Computed values

We ran PET-OMat-S (machine-learned potential) on HfTa$_{3}$C$_{4}$ [P4/mmm, no. 123] and found that its volume is 11.5 Å³ per atom.
We ran LDA on rock-salt LaAs [Fm-3m] and found that its density of states within about 0.2 eV of the Fermi level is 0.118 states/eV per atom.
When Ru$_{2}$TiSc [P4/mmm, no. 123] is calculated with PBEsol, the density is 8.206 g/cm³, the mean distance to the nearest neighbour is 2.686 Å, the mean distance from Sc to its 8 nearest neighbours is 2.686 Å and the mean distance from Ti to its 8 nearest neighbours is 2.686 Å.
We ran PBEsol on AuBaAs [P6$_{3}$/mmc, no. 194] (lattice parameters set to BaAuSb values) and found that its mean distance to the nearest neighbour is 3.021 Å and its mean distance from the As site to its 3 nearest neighbours is 2.741 Å.
When AlInSi [F$\bar{4}$3m, no. 216] is calculated with PBEsol (remark: without LO-TO splitting), the highest zone-center phonon is 215 cm⁻¹.
When Mo2N [P42/mnm] is calculated with PBEsol (remark: without LO-TO splitting), the highest zone-center phonon is 662 cm⁻¹.
When Zn$_{2}$CaSb$_{2}$ [P$\bar{3}$m1, no. 164] (P = 1.5 GPa) is calculated with r²SCAN, the volume is 24.8 Å³ per atom. In experiments on Zn2CaSb2 (P-3m1) at ambient pressure, the volume is 25.50 Å³/atom (diffraction).
When rhombohedral TiBaO$_{3}$ [R3m, no. 160] ((0001) plane strained biaxially by +1%) is calculated with PBEsol, the lowest optical phonon at the zone centre (negative if imaginary) is 157.8 cm⁻¹.
When Rh$_{2}$CaP$_{2}$ [I4/mmm, no. 139] is calculated with PBEsol, the resistivity times mean free path, ρλ (along c) is 12.76 10⁻¹⁶ Ω m².
We ran SCAN on CsCl-type CsI [Pm$\bar{3}$m, no. 221] and found that its volume is 48.5 Å³ per atom. In experiments on CsI (Pm-3m), the volume is 47.62 Å³/atom (diffraction).
When Zr$_{2}$N$_{2}$S [P$\bar{3}$m1, no. 164] is calculated with PBEsol, the volume is 14.3 Å³ per atom. Experimentally, Zr2N2S (P-3m1) has a volume of 14.43 Å³/atom (diffraction).
We ran HSE06 on ZnPbS$_{2}$ [P$\bar{4}$m2, no. 115] (lattice parameters set to CdZnS$_{2}$ values) and found that its calculated smallest direct gap is 2.215 eV.
When Al$_{3}$AsSb$_{2}$ [P3m1, no. 156] is calculated with LAK, the bulk modulus is 57 GPa.
When NaCl-type BaTe ((110) plane strained biaxially by +1%) is calculated with mBJ, the calculated smallest direct gap is 2.530 eV.
We ran PBEsol on periclase (MgO) ([001], [110] shear strain component = +6.75%) and found that its mean distance to the nearest neighbour is 2.109 Å, its shortest distance from O to its first shell of neighbours is 2.109 Å and its longest distance from O to its first shell of neighbours is 2.109 Å.
When rutile-type SiO$_{2}$ is calculated with r²SCAN, the volume is 7.8 Å³ per atom. Experimentally, it has a volume of 7.75 Å³/atom (diffraction).
We ran PET-OMAD-S (machine-learned potential) on InScN$_{2}$ [P$\bar{4}$m2, no. 115] and found that its elastic constant C44 is 55.08 GPa, its Poisson's ratio (Hill average) is 0.357, its longitudinal speed of sound in a polycrystal is 6.077 km/s, its transverse speed of sound in a polycrystal is 2.866 km/s and its elastic Debye temperature is 390.7 K.
We ran HSE06@PBE on NaNCO [R3m, no. 160] and found that its calculated band gap is 5.95 eV.
When AlGaN$_{2}$ [P3m1, no. 156] ((0001) plane strained biaxially by -1.2%) is calculated with PBEsol, the hole mass (harmonic mean over directions) is 0.592 m_e, the shear modulus (Hill average) is 112.8 GPa, the Young's modulus (Hill average) is 287.2 GPa, the elastic constant C11 is 382.2 GPa and the elastic constant C12 is 151.2 GPa.
When Y$_{2}$PS [P4/mmm, no. 123] is calculated with PBEsol, the transverse speed of sound in a polycrystal is 3.726 km/s and the elastic Debye temperature is 444.1 K.
When B$_{2}$NP [P3m1, no. 156] is calculated with PBEsol on HSE06 bands with spin–orbit coupling (remark: doubtful), the electron mobility at 300 K (mean over directions) is 473.0 cm²/(V s), the electron mobility at 300 K (in the basal plane) is 357.8 cm²/(V s), the electron mobility at 300 K (along c) is 703.5 cm²/(V s), the electron mobility at 300 K (along the stress) is 357.8 cm²/(V s), the electron mobility at 300 K (across the stress, on average) is 530.6 cm²/(V s) and the hole mobility at 300 K (mean over directions) is 449.9 cm²/(V s).
We ran PET-MAD-S 1.6 (machine-learned potential) on CdI2-type PdTe$_{2}$ (under uniaxial strain of -3% in the [11$\bar{2}$0] direction) and found that its energy relative to the unstrained cell is 4.972 meV/atom and its uniaxial stress, positive in tension is -1.959 GPa.
We ran LDA on Y$_{3}$LaAs$_{4}$ [Pm$\bar{3}$m, no. 221] and found that its volume is 24.4 Å³ per atom.
When LuRbS$_{2}$ [R$\bar{3}$m, no. 166] is calculated with PBEsol, the shear modulus (Hill average) is 30.95 GPa, the Young's modulus (Hill average) is 76.61 GPa, the elastic constant C11 is 94.51 GPa, the elastic constant C12 is 24.50 GPa and the elastic constant C13 is 27.19 GPa.